compound & symmetry & system & lab value & functional & remark & result \\
\hline
SbO$_2$ & Pna2$_1$, No. 33 & - & volume 12.90 Å³/atom (diffraction) & rev-vdW-DF2 & - & cell volume per atom 13.3 Å³/atom \\
PrB$_6$ & Pm$\bar{3}$m, No. 221 & - & volume 10.00 Å³/atom (diffraction) & HSE06+D3 & - & cell volume per atom 9.8 Å³/atom \\
alpha-As$_2$Te$_3$ & - & - & - & vdW-DF3-opt2 & - & elastic constant C$_{33}$ 49.3 GPa; elastic constant C$_{44}$ 44.0 GPa; elastic constant C$_{66}$ 16.6 GPa \\
wurtzite CdS & P6$_3$mc, No. 186 & - & zone-centre LO phonon 38 meV (approximate value) & DFT (PBEsol) & the highest of several in any direction & long-wavelength LO phonon frequency ω$_{LO}$ 291 1/cm \\
NiO & Fm-3m & - & bulk modulus 199 GPa (halite, static compression) & rev-vdW-DF2 & - & incompressibility 205 GPa \\
beta-Ga2O3 & C2/m & - & static permittivity 10 (β, monoclinic) & DFT-LDA & - & static dielectric constant ε$_0$ 11.4 \\
C14 ScOs$_2$ & - & - & a = 5.179, c = 8.484 Å (C14) & r2SCAN+rVV10 & - & cell length a 5.172 angstrom; lattice parameter c 8.489 angstrom \\
ε-FeSi & - & - & - & BLYP & - & Fe spin moment 0.00 μB \\
CaB$_6$ & Pm$\bar{3}$m, No. 221 & - & - & AM05 & - & elastic constant C$_{33}$ 443 GPa; elastic constant C$_{44}$ 38.7 GPa; elastic constant C$_{66}$ 38.7 GPa \\
full-Heusler Ni$_2$HfSn & Fm$\bar{3}$m, No. 225 & - & a = 6.24 Å (diffraction) & RPBE & - & cell length a 6.339 angstrom \\
fluorite-type AuIn$_2$ & - & - & a = 6.51 Å (CaF2 type) & LAK & - & cell length a 6.742 angstrom \\
B1 LaSe & - & - & volume 27.82 Å³/atom (diffraction) & SCAN & - & cell volume per atom 28.3 Å³/atom \\
CsCl-type TiFe & - & - & formation enthalpy -45 kJ/mol (at 298 K, by solution calorimetry) & BLYP & - & formation energy from the elements -0.44 eV per atom \\
A15 Nb$_3$Pb & - & - & volume 18.96 Å³/atom (diffraction) & PET-OMat (a learned potential that was trained on PBE), at its own relaxed structure and not DFT's & - & cell volume per atom 19.5 Å³/atom \\
h-TbInO$_3$ & - & - & volume 14.14 Å³/atom (273 K, diffraction) & r2SCAN meta-GGA & - & cell volume per atom 14.1 Å³/atom \\
cubic perovskite CaTiO$_3$ & - & - & CaTiO3 (Pnma): volume 11.18 Å³/atom (diffraction) & rev-vdW-DF2 & - & cell volume per atom 11.5 Å³/atom \\
Cs$_2$CuCl$_4$ & Pnma, No. 62 & - & - & r2SCAN0 & - & elastic constant C$_{33}$ 23.1 GPa; elastic constant C$_{44}$ 1.4 GPa; elastic constant C$_{66}$ 4.6 GPa \\
Ba3NiSb2O9 & P63mc & - & - & DFT (PBE) & - & calculated minimum vertical gap between the valence and conduction bands 0.23 eV \\
ZrAu$_2$ & I4/mmm, No. 139 & - & a = 3.544, c = 8.732 Å (MoSi2 type) & r2SCAN meta-GGA & - & cell length a 3.573 angstrom; lattice parameter c 8.814 angstrom \\
NaInTe2 & I4/mcm & - & - & PBE0 & - & formation energy from the elements -0.73 eV per atom \\
Eu$_2$ZnGe$_2$OS$_6$ & P$\bar{4}$2$_1$m, No. 113 & on the r2SCAN structure & band gap 2.35 eV (powder, diffuse reflectance) & r2SCANh & - & calculated band-gap energy 1.13 eV \\
columbite-type CaNb$_2$O$_6$ & - & - & refractive index 2.07 (fersmite, at 589 nm, least principal value, natural mineral, about 6 wt% rare-earth oxides and 2 wt% TiO2) & HSE06+D3 & of the electrons alone, at long wavelengths & real part of the refractive index 2.03; birefringence 0.0944 \\
heazlewoodite (Ni$_3$S$_2$) & - & - & formation enthalpy -202.9 kJ/mol (298 K) & LAK & - & formation energy from the elements -0.35 eV per atom \\
In$_4$Se$_3$ & Pnnm, No. 58 & - & - & optB86b-vdW & - & cell volume per atom 27.9 Å³/atom \\